Computed values

compound, space group, system, functional, remark, result, experiment
PtSnS, #198, strained +3.38% in shear between [110] and [001], DFT (PBEsol), -, mean NN distance 2.485 Å; d_min(S–first shell) 2.444 Å; maximum distance from S to its first-shell neighbors 2.554 Å, -
cuprite (Cu2O), -, -, rigid-ion Morse (force field), -, c11 105.9 GPa; c12 114.0 GPa; c44 19.62 GPa, "C11 121 GPa (cuprite, simple cubic, quoted earlier experiment), C12 100.3 GPa (pulse-echo), C44 12.1 GPa (pulse-echo)"
GaSiTaO6, P42nm, at 7.5 GPa, DFT (PBE), -, electron effective mass 0.88 m_0, -
MgCuPCl, #123, -, r2SCAN meta-GGA, -, average volume per atom 17 Å³ per atom, -
BaIn2Al2, #44, "(001) biaxial strain, ε = +2.4%", DFT (PBEsol), -, average volume per atom 27 Å³ per atom, -
NbSn2, #70, -, DFT-LDA, -, density of electronic states g(E) within roughly 0.4 eV on either side of the Fermi level 0.528 states/eV per atom, -
CuZnPCl, -, sheet, DFT (PBE), doubtful, E_vac − EF 5.1 eV, -
BTaO4, I41/amd, -, DFT (PBE), doubtful: it includes the strain energy of another functional's geometry, enthalpy of formation -2.7 eV/atom, -
MnPtTe2, #51, uniaxial [100] strain of +1%, DFT (PBE), -, magnetic moment 0.8 μB per atom, -
CaAl2HfO6, #44, -, DFT (PBE), -, theoretical band-gap energy 4.2 eV, -
Ga5AlN3Sb3, #6, -, MACE-MPA-0 (machine-learned potential), -, shear modulus (VRH average) 11.15 GPa; E_VRH 28.81 GPa, -
MoHfP2, #164, uniaxial [11-20] strain of +1.2%, PET-OMat-S (machine-learned potential), -, "E_strained − E_unstrained 1.150 meV atom⁻¹; uniaxial stress (+ tensile, − compressive) 1.883 GPa", -
Co2Ni5Al7, #10, "(010) biaxial strain, ε = -1.2%", DFT-LDA, -, maximum distance from Al to its first-shell neighbors 2.848 Å; εzz (z normal to the (010) plane) 1.701 %, -
Fe2PtNi, P2/m, -, DFT (PBE), -, density of electronic states g(E) within roughly 0.2 eV on either side of the Fermi level 0.881 states/eV per atom; ⟨vF⟩ 3.138 10⁵ m/s; spin polarisation of the electronic states near the Fermi level -59.63 %; largest atomic spin magnetic moment 2.867 Bohr magnetons, -
TaSbSe5, Pm, -, DFT (PBEsol), doubtful: it includes the strain energy of another functional's geometry, enthalpy of formation -0.2 eV/atom, -
GeBi3SbTe7, #156, uniaxial [11-20] strain of +1.2%, rev-vdW-DF2, -, "E_strained − E_unstrained 0.718 meV atom⁻¹; uniaxial stress (+ tensile, − compressive) 0.603 GPa", -
AgBiNF, P3m1, -, PBE+D3(BJ), -, D_calc 7.932 g/cm3; mean NN distance 2.208 Å; unit cell dimension a 3.510 Å; unit-cell edge length c 6.866 Å; mean bond length between the Ag site and its 3 nearest neighbours 2.103 Å, -
zinc-blende Si0.5Ge0.5, -, -, GFN1-xTB (tight binding), -, shear modulus (VRH average) 39.01 GPa; E_VRH 100.0 GPa; relative energy vs. the Imm2 polymorph 8.85 meV atom⁻¹, -
TiGeO4, #216, external pressure of 1.5 GPa, MACE-MPA-0+D3(BJ) (machine-learned potential), -, min. optical phonon freq. at Γ (imag. as negative) -109.3 1/cm, -
RuNiSi2, #123, -, SevenNet-l3i5 (machine-learned potential), -, c44 60.71 GPa; Poisson's ratio (Hill) 0.404; longitudinal sound speed in the polycrystalline material 6.546 km/s; isotropic aggregate VS 2.631 km/s; Debye temperature from elastic constants 386.8 K, -
R8 Si, R-3, +1% uniaxial strain along [0001], SCC-DFTB (tight binding), -, "E_strained − E_unstrained 0.694 meV atom⁻¹; uniaxial stress (+ tensile, − compressive) 1.193 GPa", -
ordered Cd0.8Hg0.2S, #44, "(001) biaxial strain, ε = +3%", r2SCAN+rVV10, -, electron effective mass 0.12 m_0, -
ordered In0.5Ga0.5N, #156, "(10-10) biaxial strain, ε = +2%", DFT (PBEsol), doubtful: the gap is so narrow that the bands may be crossed or inverted, theoretical minimum direct energy gap 0.077 eV, "In0.5Ga0.5N (alloy, wurtzite, P63mc): band gap 1.75 eV (film, 295 K, optical absorption)"
GaInAsSb, #156, -, DFT-LDA, -, unit cell dimension a 4.261 Å; unit-cell edge length c 7.028 Å; D_calc 5.728 g/cm3; mean NN distance 2.530 Å, -
ordered Ga0.75Al0.25As, #156, external pressure of 4 GPa, DFT-LDA, -, average volume per atom 21 Å³ per atom, -
L10 CoNi, #123, external pressure of 15 GPa, DFT (PBEsol), without LO-TO splitting, top zone-centre optical mode 322 1/cm, -
alpha-HMnO2, -, -, DFT (PBE), -, magnetic moment 0.0 μB per atom, -
ZrNb2MoN4, P2/m, +0.8% uniaxial strain along [010], DFT (PBEsol), -, unit cell dimension a 5.043 Å; b-axis length 2.953 Å; unit-cell edge length c 5.790 Å; D_calc 8.263 g/cm3; mean NN distance 2.200 Å; d_min(N–first shell) 2.171 Å, -
NaTi2Mn6O13, #148, -, PBE+U, -, unit cell dimension a 7.860 Å; unit-cell edge length c 14.43 Å, -
PtPdSi2, #9, -, DFT (PBE), -, average volume per atom 15 Å³ per atom, -
ordered W0.5Mo0.5Se2, -, sheet, HSE06 hybrid DFT, -, CBM depth below vacuum 3.5 eV, -
CuAu-ordered Ga0.5Al0.5As, -, uniaxial [001] strain of +2%, GFN1-xTB (tight binding), -, min. optical phonon freq. at Γ (imag. as negative) 57.55 1/cm, -